First-principles data

crystal & symmetry & case & theory & remark & result & experiment \\
\hline
SnC & P3m1 & - & rSCAN & - & calculated electronic band gap 0.00 eV & - \\
In2Hf2O7 & C2/m & on the lattice of In2Ge2O7 & DFT (PBE) & doubtful & orientationally averaged effective hole mass (harmonic average) 1.533 m0 & - \\
Pt3TiSe8 & C2/m & -2.4% isotropic strain within the (100) plane & r2SCAN+D3(BJ) & - & maximum first-shell bond length around titanium 2.561 Å; lattice strain perpendicular to the (100) planes 4.909 % & - \\
ordered Sn0.25Ge0.75 & P63mc & -3% strain applied along the [0001] axis & PET-OMat-S (machine-learned potential) & - & strain-induced change in total energy 7.707 meV/atom; uniaxial stress σ (positive in tension) -3.144 GPa & - \\
AuCu2Sn & Amm2 & +1% biaxial strain in the (001) plane & PET-OMat-S (machine-learned potential) & - & strain-induced change in total energy 0.666 meV/atom; average in-plane stress (σ_xx + σ_yy)/2 (tensile > 0) 0.597 GPa & - \\
MnNi2Cl6 & - & sheet & PBEsol+U & - & E_vac − E_VBM 6.93 eV & - \\
ordered AgCl0.5I0.5 & R-3m & - & RPBE & - & mean atomic volume 27.7 Å³ per atom & - \\
CoMnZr12Te4 & P-62m & +3% isotropic strain within the (0001) plane & DFT-LDA & - & DOS within ~0.4 eV of E_F 0.776 states/eV per atom; strain-induced change in total energy 25.38 meV/atom; average in-plane stress (σ_xx + σ_yy)/2 (tensile > 0) 6.655 GPa & - \\
MgBaLi4Si2 & Pmm2 & -2.4% isotropic strain within the (100) plane & DFT (PBEsol) & - & calculated electronic band gap 0.00 eV & - \\
AgMo & P4/nmm & - & DFT (PBEsol) & - & mean atomic volume 16.2 Å³ per atom & - \\
ordered Hf0.5Ti0.5NbO4 & C222 & - & vdW-DF-cx & doubtful & DOS within ~0.4 eV of E_F 0.486 states/eV per atom; spin polarisation of the electronic states near the Fermi level 40.91 % & - \\
ordered Ta0.5Nb0.5Mo & Cmm2 & - & WC & - & calculated electronic band gap 0.00 eV & - \\
Zn3SSeTe & Cm & -2.4% uniaxial strain along [010], other dimensions held & MACE-MPA-0 (machine-learned potential) & - & strain-induced change in total energy 4.143 meV/atom; uniaxial stress σ (positive in tension) -2.321 GPa & - \\
ZrCo2 & Fd-3m & +1.5% biaxial strain in the (001) plane & DFT (PBEsol) & - & crystallographic density D_x 8.666 g/cm3; avg. NN distance r_NN 2.538 Å; minimum first-shell coordination distance d_min of Zr 2.797 Å; maximum first-shell bond length around zirconium 2.964 Å; lattice strain perpendicular to the (001) planes -1.435 % & unstrained ZrCo2 (Fd-3m): density = 8.46 g/cm³ \\
NdNi3C & Pm-3m & at 1.5 GPa & SevenNet-l3i5 (machine-learned potential) & - & mean atomic volume 12.8 Å³ per atom & - \\
TaHf2C3 & I4/mmm & - & DFT (PBE) & - & DOS within ~0.2 eV of E_F 0.220 states/eV per atom; G_H 205.8 GPa; polycrystalline Young's modulus (Hill) 491.7 GPa; elastic constant C11 531.7 GPa; elastic constant C12 157.2 GPa; elastic constant C13 111.5 GPa & - \\
ZrGa2BaO6 & P4/mmm & - & rSCAN & - & E_form -2.51 eV per atom & - \\
Al2InAs2Sb & Cm & - & LAK & - & orientationally averaged effective hole mass (harmonic average) 0.198 m0 & - \\
Al6CuNi & P-6m2 & - & PET-OMat-S (machine-learned potential) & - & wavenumber of the lowest-lying optical phonon at the Brillouin zone centre (negative if imaginary) -105.4 cm^-1 & - \\
SnKSb & P63mc & - & DFT (PBEsol) & - & calculated electronic band gap 0.30 eV & band gap = 0.54 eV (powder, diffuse reflectance) \\
Al2ZnSiO6 & P-3m1 & at 3 GPa & PBE+D3(BJ) & - & unit-cell parameter a 2.900 Å; c lattice constant 13.60 Å; crystallographic density D_x 4.081 g/cm3; avg. NN distance r_NN 1.805 Å; minimum first-shell coordination distance d_min of Si 1.876 Å; maximum first-shell bond length around silicon 1.876 Å & - \\
ordered Cd0.2Hg0.4Zn0.4S & Imm2 & -1.5% isotropic strain within the (010) plane & mBJ & - & calculated electronic band gap 1.82 eV & - \\
Al2LuYO6 & P-3m1 & - & LAK & - & calculated electronic band gap 4.57 eV & - \\
ordered CdS0.2Se0.8 & R3m & +3% isotropic strain within the (001) plane & MACE-MPA-0 (machine-learned potential) & - & mean atomic volume 30.5 Å³ per atom & - \\
ScCr2 & P63/mmc & - & DFT (PBEsol) & - & E_form 0.15 eV per atom & - \\
cubic TiBaO3 & - & -2.4% strain applied along the [110] axis & DFT (PBEsol) & doubtful: the result may have an error that comes from the set-up or the analysis & effective mass of electrons 0.56 m0 & unstrained TiBaO3 (phase not stated): electron mass = 10 m_e (smallest effective mass, slightly oxygen-deficient) \\
ordered AlP0.5As0.5 & R3m & - & rSCAN & - & orientationally averaged effective hole mass (harmonic average) 0.304 m0 & - \\
ZnSnTe2 & P-6m2 & - & DFT-LDA & - & DOS within ~0.2 eV of E_F 0.228 states/eV per atom & - \\
Fe2Ni3GeO8 & P63mc & - & PBE+U & - & E_form -1.55 eV per atom & - \\
Ga2AlIn3P6 & P31m & - & PET-OMAD-S (machine-learned potential) & - & elastic constant C44 29.35 GPa; ν (Hill average) 0.290; hardness (Vickers, empirical estimate) 5.206 GPa; longitudinal wave velocity of the polycrystalline aggregate 5.248 km s⁻¹; transverse sound velocity v_t of the polycrystalline aggregate 2.854 km s⁻¹; elastic Debye temperature θ_D 334.4 K & - \\
GeSe2 & I-42d & - & DFT (PBE) & without LO-TO splitting & highest phonon wavenumber at q = 0 (without LO–TO splitting) 283 cm^-1 & - \\
Se & P3121 & +2% strain applied along the [0001] axis & optB88-vdW & - & wavenumber of the lowest-lying optical phonon at the Brillouin zone centre (negative if imaginary) 115.3 cm^-1 & - \\